{"formula": "In2Bi", "sg": "P63/mmc", "xc": "HSE06", "density of states within about 0.2 eV of the Fermi level [states/eV per atom]": 0.390}
{"formula": "Al4AsBi2Sb", "sg": "P2/m", "xc": "HSE06", "remark": "doubtful", "density of states within about 0.2 eV of the Fermi level [states/eV per atom]": 0.345}
{"formula": "InGa2N2As", "sg": "P3m1", "case": "at 10 GPa", "xc": "OFR2", "density of states within about 0.2 eV of the Fermi level [states/eV per atom]": 0.080}
{"formula": "Al2B", "sg": "P-3m1", "xc": "PBEsol", "density of states within about 0.2 eV of the Fermi level [states/eV per atom]": 0.272}
{"formula": "AuPt", "sg": "R-3m", "xc": "r2SCAN+rVV10", "density of states within about 0.2 eV of the Fermi level [states/eV per atom]": 0.527, "mean Fermi velocity [10⁵ m/s]": 7.055}
{"formula": "VZr", "sg": "P4/nmm", "xc": "r2SCAN", "density of states within about 0.2 eV of the Fermi level [states/eV per atom]": 1.008, "mean Fermi velocity [10⁵ m/s]": 2.930, "Drude plasma energy (mean over directions) [eV]": 4.022, "Drude plasma energy (in the basal plane) [eV]": 4.481, "Drude plasma energy (along c) [eV]": 2.894, "resistivity times mean free path, ρλ (mean over directions) [10⁻¹⁶ Ω m²]": 11.28}
{"formula": "Hf2NSe", "sg": "R3m", "xc": "TM", "density of states within about 0.2 eV of the Fermi level [states/eV per atom]": 0.566, "mean Fermi velocity [10⁵ m/s]": 4.783}
{"formula": "MnGe", "sg": "P213", "case": "at 5 GPa", "xc": "PBEsol", "density of states within about 0.2 eV of the Fermi level [states/eV per atom]": 0.818, "spin polarisation near the Fermi level [%]": -26.04, "largest spin moment on one atom [μB]": 1.081, "lab value": "MnGe (B20, P213) at ambient pressure: ordered moment 1.81 μB (for Mn, neutron powder diffraction)"}
{"formula": "SrAlF6", "sg": "Fm-3m", "case": "+2.4% biaxial strain in the (001) plane", "xc": "r2SCAN", "density of states within about 0.2 eV of the Fermi level [states/eV per atom]": 1.735, "energy relative to the unstrained cell [meV/atom]": 8.368, "mean in-plane stress, positive in tension [GPa]": 2.713}
{"formula": "Cu2Ni3W", "sg": "P4/mmm", "xc": "AM05", "density of states within about 0.2 eV of the Fermi level [states/eV per atom]": 0.798}
{"formula": "Ag5MgSr", "sg": "I-4m2", "xc": "mBEEF", "density of states within about 0.2 eV of the Fermi level [states/eV per atom]": 0.365}
{"formula": "AgSn2", "sg": "Fm-3m", "case": "-1.6% (111) biaxial strain", "xc": "r2SCAN", "density of states within about 0.2 eV of the Fermi level [states/eV per atom]": 0.429, "mean in-plane stress, positive in tension [GPa]": 1.171}
{"formula": "In2Pb2STe4", "sg": "R3m", "xc": "rVV10", "density of states within about 0.2 eV of the Fermi level [states/eV per atom]": 0.270, "shear modulus (Hill average) [GPa]": 11.29, "Young's modulus (Hill average) [GPa]": 30.59, "elastic constant C11 [GPa]": 55.97, "elastic constant C12 [GPa]": 29.72, "elastic constant C13 [GPa]": 25.32}
{"formula": "Se2Ta", "sg": "R-3m", "case": "under +1.12% shear between [1-100] and [11-20]", "xc": "r2SCAN+rVV10", "density of states within about 0.2 eV of the Fermi level [states/eV per atom]": 0.531, "mean Fermi velocity [10⁵ m/s]": 5.060}
{"formula": "CuSc2Si2", "sg": "P4/mbm", "xc": "WC", "density of states within about 0.2 eV of the Fermi level [states/eV per atom]": 0.557}
{"formula": "SbSc2Sn", "sg": "R-3m", "xc": "OFR2", "density of states within about 0.2 eV of the Fermi level [states/eV per atom]": 0.431, "mean Fermi velocity [10⁵ m/s]": 5.474}